{"compound": "rutile SnO2", "space_group": "P42/mnm", "method": "HSE06 with spin-orbit coupling where it matters, at 300 K", "density-of-states mass of the electrons in HSE06 [mₑ]": 0.23}
{"compound": "CaCu2O3", "space_group": "Pmmn", "experiment": "ordered moment 0.2 μB (for Cu)", "method": "DFT (r2SCAN)", "largest atomic moment [μB]": 0.51, "magnetisation [T]": 0.00}
{"compound": "GaPtZn", "space_group": "Pnma", "method": "DFT (r2SCAN)", "density [g/cm³]": 11.99, "energy above competing phases [meV/atom]": 18, "cohesive energy [eV/atom]": 3.88, "states at Fermi level [per eV per atom]": 0.23}
{"compound": "AuBi3Se2", "space_group": "I4/mmm", "system": "non-spin-polarized", "method": "r²SCAN+rVV10", "energy of formation [eV/atom]": -0.17}
{"compound": "GeMg2N4Sn", "space_group": "Pmn2_1", "method": "DFT (r2SCAN)", "density [g/cm³]": 4.82, "energy above competing phases [meV/atom]": 18, "cohesive energy [eV/atom]": 4.30}
{"compound": "HfZr3N4", "space_group": "Cmmm", "method": "DFT (r2SCAN)", "shear modulus [GPa]": 161, "Young's modulus [GPa]": 402}
{"compound": "CaPd2Si2", "space_group": "I4/mmm", "method": "DFT (r2SCAN)", "bulk modulus [GPa]": 115}
{"compound": "Bi2Sn2Te5", "space_group": "P-3m1", "method": "vdW-DF-cx", "net moment [μB/atom]": 0.00}
{"compound": "GeMgNa2Te4", "space_group": "I-42m", "system": "point defect V_Te^0", "method": "DFT (r2SCAN)", "change of the net moment by a vacancy [μB]": 0.00}
{"compound": "C8CaF8N8S8Sn7", "space_group": "Cm", "method": "r²SCAN+rVV10", "bulk modulus [GPa]": 19}
{"compound": "ZnBeSi2N4", "space_group": "Pc", "system": "start: r²SCAN", "method": "G₀W₀@r²SCAN", "least direct gap by G0W0 from r2SCAN [eV]": 6.64, "excess of the least direct gap over the band gap by G0W0 from r2SCAN [eV]": 0.09}
{"compound": "Cl7RhSe2", "space_group": "P2_1/c", "system": "point defect K_Rh", "method": "the study of a defect (r²SCAN+rVV10, against HSE06's band edges)", "defect's formation energy in mid-gap, under the growth that favours it [eV]": 1.73}
{"compound": "InS3Si", "space_group": "R-3", "method": "DFT (r2SCAN)", "electronic permittivity by r2SCAN": 6.27}
{"compound": "F4HKOTe", "space_group": "P2_1", "method": "r²SCAN+rVV10", "bulk modulus [GPa]": 24}
{"compound": "θ-Al13Fe4", "method": "DFT (r2SCAN)", "remark": "the magnetic order is undecided", "largest atomic moment [μB]": 0.99, "magnetisation [T]": 0.00, "size of the spin polarisation at Fermi level [%]": 0.00, "lead of parallel spins over the best other order [meV per magnetic atom]": -2}
{"compound": "Ba2F2O2", "space_group": "C2/m", "method": "r²SCAN, harmonic", "lowest optical phonon at Γ (negative if imaginary) by r2SCAN [cm⁻¹]": 73, "highest phonon at Γ without the LO shift by r2SCAN [cm⁻¹]": 914, "lowest phonon among the waves that double the cell (negative if imaginary) by r2SCAN [cm⁻¹]": 47, "most imaginary phonon (negative, or 0 if there is none) by r2SCAN [cm⁻¹]": 0, "top of the phonon spectrum by r2SCAN [cm⁻¹]": 917, "mean phonon frequency by r2SCAN [cm⁻¹]": 220}
{"compound": "As12Be8P4Si7V", "space_group": "P1", "method": "DFT (r2SCAN)", "energy of formation [eV/atom]": -0.30}
{"compound": "AlGa2InO6(001)", "space_group": "Pna2_1", "method": "DFT (r2SCAN)", "remark": "may be polar", "surface energy [J/m2]": 1.62}
{"compound": "In4PtSr", "space_group": "Cmcm", "system": "temperature: 800", "method": "PET-MAD", "difference between the largest and the smallest expansion along the cell's axes, from 300 K to 800 K, in dynamics under a universal potential [10⁻⁶/K]": 2.5}
{"compound": "BeTe", "space_group": "F-43m", "experiment": "band gap 2.8 eV (zinc blende, 300 K, indirect, optical reflection)", "method": "hybrid DFT (HSE06)", "calculated band gap [eV]": 2.69}
{"compound": "MgZn2-type Re2Y", "experiment": "formation enthalpy -32.45 kcal/mol, or -0.4691 eV/atom (298 K)", "method": "DFT (r2SCAN)", "energy of formation [eV/atom]": -0.23}
{"compound": "weberite-type Ca2O7Sb2(110)", "method": "DFT (r2SCAN)", "surface energy [J/m2]": 1.34}
{"compound": "ringwoodite (Mg2O4Si)", "experiment": "Mg2O4Si (forsterite, Pnma): band gap 8.8 eV (298 K, approximate value)", "method": "r²SCAN0", "calculated band gap [eV]": 8.52}
{"compound": "AsFe2LaN(112)", "space_group": "Cmcm", "method": "DFT (r2SCAN)", "work function [eV]": 3.42}